1. barite-type RbClO4: r2SCAN volume 16.7 Å³ per atom [expt.: volume = 16.82 Å³/atom (diffraction)]
2. monoclinic NbTlSeBr4 (space group No. 5): r2SCAN volume 32.7 Å³ per atom